Computed values

Formula & Space group & System & Method & Remark & Result & expt. \\
\hline
TaWCSi & R3m & - & LDA & - & density of states within about 0.2 eV of the Fermi energy 0.703 states/eV per atom & - \\
cubic double perovskite MoCaBa₂O₆ & - & (001) plane strained biaxially by +3%, remaining dimensions unchanged & HSE06@PBE & - & calculated minimum direct energy gap 3.844 eV & - \\
Sn₅MgO₆ & P4mm & - & MACE-MPA-0+D3(BJ) (machine-learned potential) & - & Hill-averaged shear modulus G_H 19.23 GPa; Young's modulus E in the Hill approximation 51.23 GPa; stiffness matrix element C11 98.26 GPa; stiffness matrix element C12 82.74 GPa; stiffness matrix element C13 29.31 GPa; stiffness matrix element C33 47.49 GPa & - \\
AlB₄N₄P & Cm & - & rev-vdW-DF2 & - & shortest bond length from N to its first coordination sphere 1.411 angstrom; longest N–neighbour distance in the first coordination sphere 1.544 angstrom & - \\
LuAgSb4O12 & P-1 & - & PET-MAD-S 1.6 (machine-learned potential) & - & bulk modulus K 101 GPa & - \\
HfGeSi2O8 & I-4m2 & - & GGA-PBE & - & calculated minimum direct energy gap 1.313 eV & - \\
GeSb₂SeTe₃ & - & ultrathin sheet & GGA-PBEsol & without LO-TO splitting & maximum zone-center phonon frequency (no LO-TO splitting) 187 cm⁻¹ & - \\
TiWO5 & Pmc21 & - & GGA-PBEsol & - & formation enthalpy -2.4 eV per atom & - \\
CSi₂ & C2/m & -2.4% (100) biaxial strain & MEAM (force field) & - & volume 13 Å^3/atom & - \\
V₃Cr₂Sr₅O₁₄ & P1 & - & PBE+U & - & largest local spin magnetic moment μ_spin 2.940 μB & - \\
SrHfS3 & P4mm & - & GGA-PBEsol & - & volume 24 Å^3/atom & - \\
Al₂Cu₃Ag₃ & Pmm2 & - & PET-OMat-S (machine-learned potential) & - & lowest Γ-point phonon frequency excluding acoustic modes (imaginary reported as negative) 65.52 cm⁻¹ & - \\
ordered In₀.₅Ga₀.₅AlO₃ & R3 & (101̄0) plane strained biaxially by -3%, remaining dimensions unchanged & GGA-PBE & - & ⟨d_NN⟩ 1.899 angstrom; shortest bond length from O to its first coordination sphere 1.852 angstrom; longest O–neighbour distance in the first coordination sphere 2.296 angstrom & - \\
nitratine (sodium nitrate) & - & -1.2% (0001) biaxial strain & PET-OMAD-S (machine-learned potential) & - & strain-induced change in total energy 0.744 meV/atom; mean biaxial stress (tension positive) -0.791 GPa & - \\
NiAl & P213 & - & GGA-PBEsol & - & density of states within about 0.2 eV of the Fermi energy 0.310 states/eV per atom & - \\
MgZn4O5 & R3m & - & r²SCAN & - & calculated band gap 1.4 eV & Zn0.8Mg0.2O (alloy, wurtzite, P63mc): optical gap = 3.75 eV (film, 300 K, nominal composition, Mg fraction 0.1725 by EDX, Tauc plot of absorption) \\
Pb₄C₃Ge & P3m1 & - & LAK & - & density of states within about 0.2 eV of the Fermi energy 0.255 states/eV per atom & - \\
NbN (niobium nitride) & P6₃mc & - & r²SCAN & - & volume 13 Å^3/atom & NbN (Fm-3m): volume = 10.50 Å³/atom (diffraction) \\
Ir₇V₄Si₂ & Pbam & - & GGA-PBE & - & formation enthalpy -0.5 eV per atom & - \\
InFeSeTe & P3m1 & - & r²SCAN & - & magnetic moment 0.7 μ_B/atom & - \\
GeHf₂O₆ & C2 & - & MACE-MPA-0+D3(BJ) (machine-learned potential) & without LO-TO splitting & maximum zone-center phonon frequency (no LO-TO splitting) 860 cm⁻¹ & - \\
AuSbSSe & R3m & - & PBE+D4 & - & density of states within about 0.2 eV of the Fermi energy 0.709 states/eV per atom; mean Fermi speed 4.113 10⁵ m/s & - \\
Fe4PbSi3 & R3 & - & revPBE & - & magnetic moment 0.5 μ_B/atom & - \\
Ti₂SrSnO₆ & Amm2 & - & MACE-MPA-0 (machine-learned potential) & - & lowest Γ-point phonon frequency excluding acoustic modes (imaginary reported as negative) 88.66 cm⁻¹ & - \\
fcc yttrium dihydride & - & - & r²SCAN & - & stiffness matrix element C44 74.43 GPa; ν_VRH 0.226; v_L (polycrystal) 6.130 km/s; v_t (polycrystal) 3.648 km/s; Debye temperature from elastic constants 529.3 K & Debye temperature = 537 K \\
ZrMoSe3Te & P3m1 & - & rev-vdW-DF2 & - & density of states within about 0.2 eV of the Fermi energy 0.500 states/eV per atom & - \\
MoTi₃N₂ & Imm2 & ε_[010] = +1.5%, uniaxial & LDA & - & volume 12 Å^3/atom & - \\
GeS (germanium monosulfide) & - & ultrathin sheet, under an in-plane biaxial strain of +0.5% & GGA-PBE & - & electron affinity (EA) 3.3 eV & - \\
RuCo3 & P-6m2 & at 20 GPa & GGA-PBEsol & - & volume 10 Å^3/atom & - \\
AgCu₃Br₄ & P4̄3m & -2% (001) biaxial strain & CHGNet 0.3.0+D3(BJ) (machine-learned potential) & - & volume 24 Å^3/atom & - \\
ordered Mg₀.₅Cd₀.₂₅Zn₀.₂₅O & Pm & -0.8% (001) biaxial strain & GGA-PBEsol & - & unit-cell edge length a 5.284 angstrom; b-axis length 3.298 angstrom; c-axis lattice parameter 5.869 angstrom; ρ 4.715 g/cc; ⟨d_NN⟩ 1.987 angstrom; shortest bond length from Zn to its first coordination sphere 1.960 angstrom & - \\
ScInO3 & R-3 & +0.5% biaxial strain in the (0001) plane & GGA-PBEsol & - & volume 13 Å^3/atom & - \\